Computed values

Compound & Symmetry & Case & Theory & Result & experimental value \\
\hline
TiNbGeSi3 & C2 & - & PBEsol & cell length a 4.828 Å; b 8.335 Å; cell parameter along the c axis 4.954 Å; crystal density 5.677 g/cm³; average nearest-neighbor distance 2.560 Å; β (conventional cell) 119.1 degrees & - \\
monoclinic manganese(II) chloride & C2/m, No. 12 & selenium substituting for chlorine, 1 in 24 & rVV10 & cell length a 6.388 Å; b 3.677 Å; cell parameter along the c axis 6.199 Å; avg. dopant–NN distance (3 neighbors) 2.506 Å; lattice volume change on a per-atom basis -0.126 % & - \\
hexagonal BaAlBO3F2 & P-62c, No. 190 & lanthanum substituting for barium, 25% La & r²SCAN & cell length a 4.877 Å; cell parameter along the c axis 9.256 Å; avg. dopant–NN distance (12 neighbors) 2.826 Å; lattice volume change on a per-atom basis -1.414 % & - \\
LaYO3 & P-3m1 & N substituting for O (next to 4 Y), 5.56% N & PBEsol & cell length a 3.790 Å; cell parameter along the c axis 11.85 Å; avg. dopant–NN distance (4 neighbors) 2.279 Å; lattice volume change on a per-atom basis 0.626 % & - \\
rhombohedral ScGaN2 & R-3m, No. 166 & lead substituting for gallium, 1 in 7 & PBE & cell length a 3.191 Å; cell parameter along the c axis 15.21 Å; avg. dopant–NN distance (6 neighbors) 2.375 Å; lattice volume change on a per-atom basis 4.969 % & - \\
orthorhombic KSrCO3F & Amm2, No. 38 & yttrium substituting for strontium, under +2% of biaxial strain in the (11-20) plane, 1 in 4 & PBE & cell length a 4.862 Å; b 5.177 Å; cell parameter along the c axis 9.411 Å; avg. dopant–NN distance (8 neighbors) 2.434 Å; lattice volume change on a per-atom basis -1.275 % & - \\
trigonal CdZn3S3Te & P3m1, No. 156 & - & r²SCAN & cell length a 4.022 Å; cell parameter along the c axis 13.24 Å & - \\
Ta2O5 & Cmmm & P substituting for O (site 1 of 3), 1 in 20 & PBEsol & cell length a 3.871 Å; b 12.92 Å; cell parameter along the c axis 3.962 Å; avg. dopant–NN distance (2 neighbors) 2.021 Å; lattice volume change on a per-atom basis 2.363 % & - \\
tetragonal potassium tetrabromopalladate(II) & P4/mmm, No. 123 & antimony substituting for palladium, 12.5% Sb & PBE & cell length a 7.604 Å; cell parameter along the c axis 4.377 Å; avg. dopant–NN distance (4 neighbors) 2.759 Å; lattice volume change on a per-atom basis 0.440 % & - \\
rhombohedral InAlO3 & R32, No. 155 & tin substituting for indium, 25% Sn & LDA & cell length a 5.187 Å; cell parameter along the c axis 13.52 Å; avg. dopant–NN distance (6 neighbors) 2.205 Å; lattice volume change on a per-atom basis 1.602 % & - \\
cubic barium stannate & - & antimony substituting for tin, 1 in 7 & PBEsol & cell length a 4.152 Å; avg. dopant–NN distance (6 neighbors) 2.034 Å; lattice volume change on a per-atom basis 1.275 % & - \\
trigonal Cd2ZnS3 & P3m1, No. 156 & indium substituting for cadmium (site 1 of 2), 1 in 8 & PBE & cell length a 4.090 Å; cell parameter along the c axis 10.13 Å; avg. dopant–NN distance (4 neighbors) 2.564 Å; lattice volume change on a per-atom basis 1.680 % & - \\
In4TeSeS2 & P3m1 & As substituting for Se, under -1.5% of biaxial strain in the (0001) plane (on the ordered crystal's own axes), 1 in 4 & PBE+D3(BJ) & cell length a 3.976 Å; cell parameter along the c axis 16.49 Å; avg. dopant–NN distance (3 neighbors) 2.586 Å; lattice volume change on a per-atom basis -1.441 % & - \\
CuZn & - & (110) film, about 8 Å thick & PBE & cell length a 2.968 Å; b 4.198 Å; average nearest-neighbor distance 2.568 Å; thickness between the outermost atoms 6.626 Å & - \\
monoclinic TiSnS4 & P2/m, No. 10 & tantalum substituting for titanium, 1 in 4 & PBE+D3(BJ) & cell length a 5.649 Å; b 3.510 Å; cell parameter along the c axis 6.290 Å; avg. dopant–NN distance (6 neighbors) 2.464 Å; lattice volume change on a per-atom basis 1.811 % & - \\
γ-TiCu & - & - & PBE & cell length a 3.127 Å; cell parameter along the c axis 5.924 Å; crystal density 6.388 g/cm³; average nearest-neighbor distance 2.608 Å; shortest interatomic contact 2.571 Å & a = 3.13, c = 5.91 Å (γ, tetragonal, X-ray powder diffraction); TiCu (amorphous): density 6.25 g/cm³ \\
trigonal MgZn5O6 & P3m1, No. 156 & - & r²SCAN & cell length a 3.246 Å; cell parameter along the c axis 15.60 Å & - \\
rhombohedral InGa4P5 & R3m, No. 160 & - & PBEsol & cell length a 3.905 Å; cell parameter along the c axis 48.01 Å; crystal density 4.309 g/cm³; average nearest-neighbor distance 2.368 Å; shortest interatomic contact 2.343 Å & - \\
Ga3Te2Se & - & bismuth substituting for tellurium (site 4 of 4) in a sheet, 1 in 12 & PBEsol & cell length a 3.900 Å; b 23.15 Å; thickness between the outermost atoms 5.539 Å; avg. dopant–NN distance (3 neighbors) 2.760 Å; relative change in area per atom -1.028 % & - \\
orthorhombic AgCu5Sn2 & Pmm2, No. 25 & lithium substituting for silver, 1 in 4 & r²SCAN & cell length a 4.327 Å; b 5.732 Å; cell parameter along the c axis 4.769 Å; avg. dopant–NN distance (12 neighbors) 2.826 Å; lattice volume change on a per-atom basis -0.836 % & - \\
tetragonal KCuH3 & I4/mcm, No. 140 & barium substituting for potassium, 1 in 8 & r²SCAN & cell length a 5.766 Å; cell parameter along the c axis 7.071 Å; avg. dopant–NN distance (12 neighbors) 2.756 Å; lattice volume change on a per-atom basis 0.705 % & - \\
rhombohedral Sr3LaSi8 & R32, No. 155 & - & r²SCAN & cell length a 9.219 Å; cell parameter along the c axis 11.31 Å & - \\
rhombohedral CoAg & R-3m, No. 166 & - & PBEsol & cell length a 2.670 Å; cell parameter along the c axis 13.36 Å; crystal density 10.07 g/cm³; average nearest-neighbor distance 2.670 Å; shortest interatomic contact 2.670 Å & - \\
MoAlB MAB phase & - & chlorine substituting for boron, 1 in 10 & r²SCAN & cell length a 3.233 Å; b 14.25 Å; cell parameter along the c axis 3.166 Å; avg. dopant–NN distance (2 neighbors) 2.170 Å; lattice volume change on a per-atom basis 5.197 % & - \\
Nb2MoCN2 & P-6m2 & Ru substituting for Mo, 1 in 4 & r²SCAN & cell length a 2.966 Å; cell parameter along the c axis 8.518 Å; avg. dopant–NN distance (6 neighbors) 2.291 Å; lattice volume change on a per-atom basis 0.506 % & - \\
tetragonal Zr2Au & I4/mmm, No. 139 & cadmium substituting for gold, 1 in 9 & PBE & cell length a 3.305 Å; cell parameter along the c axis 11.77 Å; avg. dopant–NN distance (12 neighbors) 3.087 Å; lattice volume change on a per-atom basis 0.503 % & - \\
orthorhombic TiPtSi & Pnma, No. 62 & - & PBEsol & cell length a 6.300 Å; b 3.780 Å; cell parameter along the c axis 7.327 Å; crystal density 10.32 g/cm³; average nearest-neighbor distance 2.462 Å; shortest interatomic contact 2.381 Å & a = 6.336, b = 3.802, c = 7.337 Å (powder XRD, on the paper's own axes) \\
trigonal Al2Cu & P-3m1, No. 164 & gold substituting for copper, under +2% of biaxial strain in the (0001) plane ({111} on the underlying cubic axes), 1 in 9 & PBEsol & cell length a 2.889 Å; cell parameter along the c axis 6.143 Å; avg. dopant–NN distance (12 neighbors) 2.781 Å; lattice volume change on a per-atom basis 0.700 % & - \\
tetragonal indium antimonide & P4/nmm, No. 129 & - & PBE+D3(BJ) & cell length a 4.839 Å; cell parameter along the c axis 4.711 Å; crystal density 7.122 g/cm³; average nearest-neighbor distance 3.024 Å; mean interlayer spacing ⟨d⟩ 4.711 Å & InSb (zincblende, F-43m): density 5.74 g/cm³ (solid at the melting point) \\
tetragonal HfZrSi2O8 & I-4m2, No. 119 & - & PBE & cell length a 6.660 Å; cell parameter along the c axis 6.018 Å; crystal density 5.646 g/cm³; average nearest-neighbor distance 1.723 Å; Si–neighbour distance averaged over the 4 closest atoms 1.639 Å & - \\
hexagonal KBa3Ru2O9 & P63/mmc, No. 194 & - & PBE & cell length a 5.890 Å; cell parameter along the c axis 17.00 Å & - \\
trigonal In2Ga2SSe3 & P3m1, No. 156 & - & PBE+D3(BJ) & cell length a 3.852 Å; cell parameter along the c axis 16.36 Å; crystal density 5.042 g/cm³; average nearest-neighbor distance 2.538 Å; S–neighbour distance averaged over the 3 closest atoms 2.529 Å & - \\